Co2MgNb (space group P4/mmm) by AM05 -> formation energy -0.04 eV/atom
GaAl2B2P5 (space group R3m) by PET-OMat-S (machine-learned potential) -> bulk modulus 99 GPa
HgS4SeZn4 (space group R3m) by r2SCAN meta-GGA (remark: without LO-TO splitting) -> highest zone-center phonon 336 cm-1
As3Ga2In2P (space group Fmm2) by HSE06 hybrid DFT -> theoretical band gap 0.85 eV
Mo2S7SeW2 (space group P3m1), (0001) in-plane biaxial strain of -1.5% by PET-OMAD-S+D3(BJ) (machine-learned potential) -> volume 16.3 Å³/atom
Hf3Se2 (space group I4/mmm) by vdW-DF2 -> density of states within about 0.2 eV of the Fermi level 0.342 states/eV per atom, shear modulus (Hill average) 29.59 GPa, Young's modulus (Hill average) 73.40 GPa, elastic constant C11 147.2 GPa, elastic constant C12 73.22 GPa, elastic constant C13 16.36 GPa
CuInNi2 (space group P4/mmm) by HSE03 -> volume 13.1 Å³/atom
Mg5Sn2Ti (space group C222) by HSE06 hybrid DFT -> density of states within about 0.2 eV of the Fermi level 0.400 states/eV per atom, spin polarisation near the Fermi level -4.80 %, largest spin moment on one atom 1.485 μB
AgCFO3Sr (space group P-6m2) by rSCAN -> theoretical band gap 2.31 eV
HfMo2O8 (space group P-3m1), -2.4% biaxial strain in the (0001) plane by vdW-DF2 -> lowest optical phonon at the zone centre (negative if imaginary) -40.26 cm⁻¹
tantalum nitride (space group P63/mmc) by BEEF-vdW -> volume 10.8 Å³/atom [experimental value: volume = 9.89 Å³/atom (diffraction)]
AgAu2Ga (space group I4/mmm) by r2SCAN meta-GGA -> density 13.90 g/cm³, mean distance to the nearest neighbour 2.871 Å, lattice constant a 4.146 Å, lattice constant c 7.948 Å, mean distance from the Au site to its 12 nearest neighbours 2.891 Å